Calculated properties

Al2SSe (#11)
functional: PBE+D3(BJ)
remark: without LO-TO splitting
highest-frequency Γ mode without LO–TO splitting: 474 1/cm

alpha-GaN
functional: r²SCAN
remark: without LO-TO splitting
highest-frequency Γ mode without LO–TO splitting: 696 1/cm
expt.: highest zone-centre phonon = 692 cm⁻¹ (300 K, inelastic x-ray scattering)

InRuSn4 (#140)
functional: SevenNet-l3i5 (machine-learned potential)
remark: without LO-TO splitting
highest-frequency Γ mode without LO–TO splitting: 143 1/cm

GaS (#187)
functional: CHGNet 0.3.0+D3(BJ) (machine-learned potential)
remark: without LO-TO splitting
highest-frequency Γ mode without LO–TO splitting: 298 1/cm
expt.: GaS (β, P63/mmc): highest zone-centre phonon = 360.7 cm⁻¹ (298 K, A1g mode, Raman)

WSiC2 (R3m)
functional: MACE-MPA-0 (machine-learned potential)
remark: without LO-TO splitting
highest-frequency Γ mode without LO–TO splitting: 699 1/cm

Fe2PdPt (#156)
functional: PET-OMat-S (machine-learned potential)
remark: without LO-TO splitting
highest-frequency Γ mode without LO–TO splitting: 245 1/cm

CuGa8Lu2 (#123)
functional: GGA-PBE
remark: without LO-TO splitting
highest-frequency Γ mode without LO–TO splitting: 211 1/cm

Cu2BiGaO4 (P-3m1)
functional: DFT-LDA
remark: without LO-TO splitting
highest-frequency Γ mode without LO–TO splitting: 713 1/cm

InTe (#194), ε_biax = -2.4% in the (0001) plane
functional: PBE+D3
remark: without LO-TO splitting
highest-frequency Γ mode without LO–TO splitting: 214 1/cm

Sb2Te3, nanosheet
functional: PBE+D3(BJ)
remark: without LO-TO splitting
highest-frequency Γ mode without LO–TO splitting: 177 1/cm

wurtzite AlSb
functional: r²SCAN
remark: without LO-TO splitting
highest-frequency Γ mode without LO–TO splitting: 326 1/cm
expt.: AlSb (F-43m): highest zone-centre phonon = 319 cm⁻¹ (infrared reststrahlen reflectivity)

AlGaIn2Se6 (#146)
functional: MACE-MPA-0 (machine-learned potential)
remark: without LO-TO splitting
highest-frequency Γ mode without LO–TO splitting: 233 1/cm

In2P3Tl (#156), +1.5% [1-100] uniaxial strain
functional: GGA-PBEsol
remark: without LO-TO splitting
highest-frequency Γ mode without LO–TO splitting: 320 1/cm

Sn3SeTe2 (P-3m1), -2.25% biaxial strain in the (0001) plane
functional: GGA-PBE
remark: without LO-TO splitting
highest-frequency Γ mode without LO–TO splitting: 141 1/cm

Ca2O6TiZr (#99)
functional: GGA-PBEsol
remark: without LO-TO splitting
highest-frequency Γ mode without LO–TO splitting: 822 1/cm

HfNbO6Pb2 (#123)
functional: SevenNet-l3i5 (machine-learned potential)
remark: without LO-TO splitting
highest-frequency Γ mode without LO–TO splitting: 623 1/cm

GeO8Zr3 (#123)
functional: SevenNet-l3i5 (machine-learned potential)
remark: without LO-TO splitting
highest-frequency Γ mode without LO–TO splitting: 669 1/cm

MnSn3Te4 (Pm-3m)
functional: SevenNet-0 (machine-learned potential)
remark: not the ground state; without LO-TO splitting
highest-frequency Γ mode without LO–TO splitting: 62 1/cm

CoMnSc (#74)
functional: GGA-PBEsol
remark: not the ground state; without LO-TO splitting
highest-frequency Γ mode without LO–TO splitting: 329 1/cm

BiSbTe3, nanosheet
functional: PET-OMAD-S+D3(BJ) (machine-learned potential)
remark: without LO-TO splitting
highest-frequency Γ mode without LO–TO splitting: 180 1/cm

AlCuNi (#216), in the PtCuAl lattice
functional: PET-OMat-S (machine-learned potential)
remark: without LO-TO splitting
highest-frequency Γ mode without LO–TO splitting: 211 1/cm

Ga3PSb2 (#44), ε_biax = -3.6% in the (010) plane
functional: r²SCAN
remark: without LO-TO splitting
highest-frequency Γ mode without LO–TO splitting: 363 1/cm

MoIr2B4 (Immm)
functional: MACE-MPA-0 (machine-learned potential)
remark: doubtful: it relaxed to a cell whose proportions differ from the given one's by over 8%; without LO-TO splitting
highest-frequency Γ mode without LO–TO splitting: 714 1/cm

C2SiTi (#160)
functional: GGA-PBEsol
remark: without LO-TO splitting
highest-frequency Γ mode without LO–TO splitting: 754 1/cm